Within TM, beta-O in R-3m (-2% biaxial strain in the (0001) plane) is found to have a net magnetization of 1.00 μB/atom.
Within hybrid DFT (HSE06), WZrSe4 in Cmm2 (remark: doubtful: it includes the strain energy of another functional's geometry) is found to have a formation energy from the elements of -0.88 eV atom⁻¹.
Within PBE0, monoclinic Ti2ZrSnS8 in P2/m, no. 10 is found to have a calculated E_g (direct) of 1.875 eV.
triclinic Y4N2STeSe in P-1, no. 2 (P-1-ordered, unlike-pair fraction 80%) was studied in DFT (r2SCAN) (remark: doubtful), where its harmonic average of the effective mass of holes over crystal directions equals 0.930 m_0.
Hf2SnSe6 in P-31m was studied in HSE12, where its calculated E_g (direct) equals 1.276 eV.
Within rVV10, trigonal Sn2VMo2Se10 in P-3m1, no. 164 is found to have a crystal density of 5.975 g/cc, a mean NN distance of 2.649 Å, a unit-cell parameter a of 3.654 Å, a c lattice constant of 30.53 Å and a mean Se-site bond distance (CN = 3) of 2.649 Å.
Within AM05, tetragonal KScRu2O6 in P4/mmm, no. 123 (at p = 3 GPa) is found to have a calculated E_g of 0.00 eV.
tetragonal Dy2CuGa in P4/mmm, no. 123 (-2.25% uniaxial deformation along [001]) was studied in DFT (PBEsol) (remark: not the ground state), where its volume per atom equals 20.9 Å³/atom.
Within DFT (PBEsol), orthorhombic TaNb2Si6 in I212121, no. 24 (I212121-ordered, unlike-pair fraction 67%) is found to have a density of states within about 0.4 eV of the Fermi energy of 0.320 states/eV per atom, a G_Hill of 149.9 GPa, a Hill Young's modulus E_H of 356.6 GPa, a highest Γ-point phonon frequency of the simulation cell of 406.8 cm^-1, an energy per atom referenced to the C222 atomic arrangement of 0.030 meV atom⁻¹ and a polycrystalline Poisson's ratio ν (Hill average) of 0.189.
hexagonal LuZnGe in P63/mmc, no. 194 was studied in optB86b-vdW, where its calculated E_g equals 0.00 eV.
Cu3AsSeS3 in Ama2 was studied in DFT (PBEsol), where its density of states within about 0.4 eV of the Fermi energy equals 0.320 states/eV per atom and its energy per atom referenced to the Cm atomic arrangement equals 2.744 meV atom⁻¹.
Within DFT (r2SCAN), tetragonal TlPbBr3 in I4/mcm, no. 140 is found to have a formation energy from the elements of -1.11 eV atom⁻¹.
orthorhombic C4H16Cl6N2Pt in Immm, no. 71 was studied in HSE06+D3, where its calculated E_g (direct) equals 3.747 eV.
Within DFT (PBEsol), Al4SiC4 in P63mc (at 3 GPa) is found to have a volume per atom of 11.0 Å³/atom. In the lab, Al4SiC4 (P63mc) at ambient pressure shows a volume of 11.20 Å³/atom (298 K, diffraction).
Within DFT (LDA), CdSnSSe in Pmm2 (at 2 GPa) is found to have a density of states within about 0.2 eV of the Fermi energy of 0.262 states/eV per atom.
hexagonal HfZrCu2Ga2 in P-6m2, no. 187 (P-6m2-ordered, unlike-pair fraction 50%) was studied in DFT (PBEsol), where its volume per atom equals 15.9 Å³/atom.